Q: What does PBE give for BaSrZrSnO6 (space group F-43m, cubic)?
A: The V/N is 15 A^3/atom.

Q: What does PET-OMat-S (machine-learned potential) give for La3YSc4O12 (space group Im-3m) (remark: without LO-TO splitting)?
A: The highest optical phonon frequency at Γ is 790 1/cm.

Experiment gives unstrained Zn2V2O7 (C2/m) a volume of 12.71 Å³/atom (diffraction).
Q: What does SevenNet-l3i5 (machine-learned potential) give for beta-Zn2V2O7 (space group C2/m) (+1% biaxial strain in the (010) plane)?
A: The V/N is 13 A^3/atom.

Q: What does PBE give for HfTiN2 (space group P4/mmm, tetragonal)?
A: The V/N is 11 A^3/atom.

Q: What does HSE06@PBE give for TlSbO2 (space group P4mm, tetragonal) (-2.25% biaxial strain in the (001) plane)?
A: The calculated minimum direct band gap is 2.882 eV.

Task: estimate the BLYP result for Zr3N (space group R-3c, rhombohedral).
Answer: lowest zone-centre optic mode frequency (negative when imaginary) 96.84 1/cm

Q: What does vdW-DF-cx give for CsCl-type MnZn (remark: doubtful: the average over energy may be far from the value at the Fermi level itself, and can even change the other way)?
A: The density of states N(E) averaged over approximately E_F ± 0.4 eV is 0.653 states/eV per atom.

Q: What does r2SCAN+D3(BJ)-ATM give for Ga3PAs2 (space group Imm2) (on the lattice of Ga3PSb2)?
A: The calculated minimum direct band gap is 0.220 eV.

Task: estimate the PBE result for Hf2SnGeO8 (space group Immm, orthorhombic) (-1.6% biaxial strain in the (001) plane).
Answer: largest Sn–ligand distance in the first coordination shell 2.104 Å and relative change in the (001) interplanar spacing 0.420 %

In experiments on AlAs (zincblende, F-43m), the density is 3.76 g/cm³.
Q: What does PBEsol give for wurtzite AlAs (space group P63mc)?
A: The density is 3.705 g/cm3, the mean nearest-neighbor separation is 2.455 Å, the cell parameter a is 4.004 Å, the lattice parameter c is 6.580 Å and the mean As-site bond distance (CN = 4) is 2.457 Å.

Q: What does PBE give for ZnSnO3 (space group R32, rhombohedral) (-2.4% biaxial strain in the (0001) plane)?
A: The average electron effective mass is 0.18 m_0.

Q: What does r2SCAN give for HfTa2NbO8 (space group Imm2, orthorhombic) (+0.8% biaxial strain in the (100) plane)?
A: The density of states N(E) averaged over approximately E_F ± 0.4 eV is 0.287 states/eV per atom, the ΔE vs. the undeformed cell is 2.438 meV/atom and the half-trace of the in-plane stress tensor (compression negative) is 4.142 GPa.

Task: estimate the PBE+D3(BJ) result for MoReS2Te2 (space group P3m1, trigonal) (+0.5% biaxial strain in the (0001) plane).
Answer: relative change in the (0001) interplanar spacing -0.492 %

Q: What does PBE give for Er6Ni16Al7 (space group Fm-3m)?
A: The formation energy is -0.6 eV/atom.

Task: estimate the GW (G0W0 from PBE) result for Y2O2Se (space group P-3m1, trigonal) (+2% uniaxial strain along [0001]).
Answer: calculated E_gap 3.5 eV

Experiment gives CuAlO2 (delafossite, R-3m) a highest zone-centre phonon of 767 cm⁻¹ (powder, Raman spectroscopy).
Q: What does rigid-ion Morse (force field) give for 2H delafossite CuAlO2 (remark: without LO-TO splitting)?
A: The highest optical phonon frequency at Γ is 979 1/cm.

Task: estimate the r2SCAN result for Hf2Si2SO7 (space group Cm, monoclinic) (+5.4% shear strain between [100] and [010]).
Answer: ΔE vs. the undeformed cell 5.963 meV/atom and tangential stress 2.903 GPa

Task: estimate the PBE+D3(BJ) result for HfZrSnS6 (space group P3m1).
Answer: V/N 22 A^3/atom

Q: What does AM05 give for ordered inverse spinel Mg2TiO4 (-4.5% biaxial strain in the (001) plane)?
A: The V/N is 10 A^3/atom.

Task: estimate the PBEsol result for LiCuCl2 (space group P4/mmm, tetragonal).
Answer: V/N 16 A^3/atom

Q: What does r2SCAN give for LiV2O4 (space group Fd-3m, cubic) (started as Fd-3m) (remark: doubtful: it includes the strain energy of another functional's geometry)?
A: The total energy with respect to the P21/m structure is -77.61 meV/atom.

Q: What does PBEsol give for MgZn2Te3 (space group Imm2) (+2% biaxial strain in the (001) plane)?
A: The V/N is 30 A^3/atom.

Q: What does PET-MAD-S 1.6 (machine-learned potential) give for Al4P3As (space group Pmm2, orthorhombic)?
A: The lowest zone-centre optic mode frequency (negative when imaginary) is 103.8 1/cm.

Task: estimate the HSE06@PBE result for a sheet of SnSe.
Answer: conduction band minimum below the vacuum level 3.2 eV